Computed values

crystal; space group; case; functional; theoretical band gap [eV]; measured
V3Mo3Sb2 (vanadium molybdenum antimonide); No. 155; (10-10) slab, t_film = 8.1 Å; r²SCAN; 0.00; -
SrGa2Te4 (strontium gallium telluride); No. 66; -; r²SCAN; 0.76; SrGa2Te4 (I4/mcm): band gap 0.93 eV (powder, 295 K, diffuse reflectance)
Rh2Pt; I4/mmm; (100) surface, 9.5 Å film; v2-sregTM; 0.00; -
Y2RuNi intermetallic; No. 123; -; HSE06; 0.00; -